Calculated properties

At the GGA-PBEsol level, Sn2GaFe3 in P6/mmm, no. 191 (remark: not the ground state) shows a computed band gap of 0.00 eV.
At the WC level, Y3InN2 in P63/mmc (at 16 GPa) shows a computed band gap of 0.00 eV.
At the HSE level, HgCd2Se3 in P3m1, no. 156 (constrained to the Cd2HgS3 lattice) shows a computed band gap of 0.71 eV.
At the GGA-PBEsol level, Ti4WIn3 in P4/mmm shows a computed band gap of 0.00 eV.
At the r²SCAN level, ScTi2N in R-3m, no. 166 shows a computed band gap of 0.00 eV.
At the HSE level, Pt6CoW in Fmmm, no. 69 (constrained to the WCoNi6 lattice) shows a computed band gap of 0.00 eV.
At the HSE level, α-Si3N4 in P31c, no. 159 ([0001]–[11-20] shear strain: +3.6%) shows a computed band gap of 6.08 eV. When unstrained Si3N4 (P31c) is measured, the optical gap is 5.6 eV (powder, diffuse reflectance edge).
At the GW (G0W0 from PBEsol) level, cubic BaTiO3 in Pm-3m (at 8 GPa) shows a computed band gap of 3.26 eV. In experiments on BaTiO3 (Pm-3m) at ambient pressure, the band gap is 3.41 eV (thermal gap from high-temperature equilibrium conductivity (above 600 C), conductivity minimum vs PO2).
According to SCAN, Zn2Rh4TiMg in P4/mmm, no. 123 ([100]–[001] shear strain: +3.6%) has a computed band gap of 0.00 eV.
According to r²SCAN+D3(BJ), C4H20Cl6Ir2O6 in P-1, no. 2 (uniaxially strained by +3% along [100]) has a computed band gap of 2.48 eV.
At the HSE level, Al4NP2Sb in Ima2, no. 46 shows a computed band gap of 0.00 eV.
According to LDA, C12H14Cl2N2O8 in P-1, no. 2 has a computed band gap of 2.89 eV.